Computed values

CaZn2As2 [P-3m1] | GGA-PBEsol | C33: 111.2 GPa | C44: 22.46 GPa | Hill-averaged Poisson ratio: 0.273 | longitudinal wave velocity of the polycrystalline aggregate: 4.590 km s⁻¹ | polycrystalline transverse sound velocity: 2.563 km s⁻¹ | Debye characteristic temperature from elastic data: 311.1 K
TlSrSCl [R3m] | DFT-LDA | electron effective mass m*: 0.30 m0
HfAu3 [I4/mmm] | MACE-MPA-0 (machine-learned potential) | softest optical mode frequency at q = 0 (negative if unstable): 85.71 cm-1
Mg2Si [Fm-3m], +2% biaxial strain in the (111) plane, other dimensions held | SevenNet-0+D3(BJ) (machine-learned potential) (remark: without LO-TO splitting) | ω_max(Γ): 240 cm-1 [experiment: unstrained Mg2Si (Fm-3m): highest zone-centre phonon 267 cm⁻¹ (at 300 K)]
MoPt2 [Immm], (100)-plane biaxial strain: -0.8% | PBEsol+DMFT | largest persistent d-electron local moment in the paramagnet: 0.152 μ_B | largest instantaneous d-electron local moment: 1.788 μ_B | quasiparticle mass renormalization: 1.081
Na3TeO3F3 [R3], at a pressure of 3 GPa | RS-DDH | theoretical direct gap Eg,dir: 7.077 eV
Ni4Zn3Al [I4/mmm], at a pressure of 7.5 GPa | r²SCAN | relative change in volume ΔV/V0: -3.925 %
ZnTe [F-43m] | GGA-PBEsol | theoretical E_gap: 1.24 eV [experiment: band gap 2.26 eV]
SrPtAl3 [I4mm] | vdW-DF3-opt1 | D(E) averaged from about 0.2 eV below to about 0.2 eV above EF: 0.455 states/eV per atom
SrLaAu2P2 [P-3m1], -3.6% uniaxial strain along [11-20], other dimensions held | HSE12s | theoretical E_gap: 0.00 eV
RbAg3Te2 [P-3m1] | DFT-LDA (remark: doubtful: it relaxed to a cell whose proportions differ from the given one's by over 8%) | Debye characteristic temperature from elastic data: 151.8 K
InSbO4 [P21/c] | r2SCAN+D3(BJ) | relative permittivity εr (electronic contribution, averaged over directions): 4.130 | direction-averaged n(0): 2.032